Calculations on Mo1 N1 Ta1 (P4/nmm) with r2SCAN yield an atomic volume of 12.4 A^3/atom. In the lab, it shows a volume of 12.34 Å³/atom (diffraction).
Calculations on Zn7PbSe7Te (P3m1) with PBEsol yield an atomic volume of 24.6 A^3/atom.
With r2SCAN, we obtain for Ag2 Cu1 Mn3 (Pm) an atomic volume of 15.3 A^3/atom.
With r2SCAN, we obtain for ordered Hf0.2Zr0.8N (I4/mmm) (-2.4% equibiaxial strain in (001)) an atomic volume of 11.5 A^3/atom.
Calculations on Ag9Cu (C2/m) (at 4 GPa) with PBEsol yield an atomic volume of 15.7 A^3/atom.
With rVV10, we obtain for ZrTaVMoS8 (Pmm2) an atomic volume of 19.8 A^3/atom.
With HSE06, we obtain for TiNiSi2 (Pmn21) an atomic volume of 12.8 A^3/atom.
With r2SCAN, we obtain for Mg2 O4 Si1 (I-42d) an atomic volume of 11.1 A^3/atom. In experiments on Mg2 O4 Si1 (Pnma), the volume is 10.33 Å³/atom (298 K, diffraction).
Calculations on Bi2CN2O2 (P63/mmc) with GAM yield an atomic volume of 16.4 A^3/atom.
Calculations on Fe1 Ni1 Pd2 (P2/m) (pressure: 4 GPa) with vdW-DF-C09 yield an atomic volume of 12.8 A^3/atom.
With r2SCAN, we obtain for ordered BaCuP0.5As0.5 (P-6m2) an atomic volume of 24.2 A^3/atom.
With PBEsol, we obtain for Cu4P3S4 (P-1) (-2.4% biaxial strain in the (001) plane) an atomic volume of 17.1 A^3/atom.
With r2SCAN, we obtain for Mn3 Pd1 Sn4 Y2 (P-4m2) an atomic volume of 22.4 A^3/atom.
Calculations on Co1 Ta2 W1 (R-3m) with PBEsol yield an atomic volume of 15.6 A^3/atom.
Calculations on Al7 Ni1 Rh2 Ru4 (C2/m) (pressure: 3 GPa) with r2SCAN yield an atomic volume of 12.8 A^3/atom.
With SevenNet-0 (machine-learned potential), we obtain for Ca1 Co1 Cu1 Si2 (I-4m2) an atomic volume of 15.6 A^3/atom.
With PBEsol, we obtain for C4 Si1 (R3m) (under uniaxial strain of -1.2% in the [0001] direction) an atomic volume of 7.5 A^3/atom.
With rigid-ion Morse (force field), we obtain for Li2SiO3 (Cmc21) an atomic volume of 10.0 A^3/atom. Measurements on it find a volume of 9.84 Å³/atom (diffraction).
With PBEsol, we obtain for Ag4 Mg1 Ti1 (Cmmm) (under uniaxial strain of +1.5% in the [100] direction) an atomic volume of 16.8 A^3/atom.
With optPBE-vdW, we obtain for ordered In0.25Ga0.75TlSe2 (P3m1) (+0.5% equibiaxial strain in (0001)) an atomic volume of 30.3 A^3/atom.
With r2SCAN, we obtain for Pd3 Rh2 (R-3m) an atomic volume of 14.5 A^3/atom.
Calculations on Ti4PbN2 (Cmcm) with r2SCAN yield an atomic volume of 13.6 A^3/atom.
With PBEsol, we obtain for Cr2 Ge2 Th1 (I4/mmm) (pressure: 7.5 GPa) an atomic volume of 16.8 A^3/atom.
Calculations on Al3 Ga2 In2 Sb7 (R3m) with PET-OMat-S (machine-learned potential) yield an atomic volume of 31.9 A^3/atom.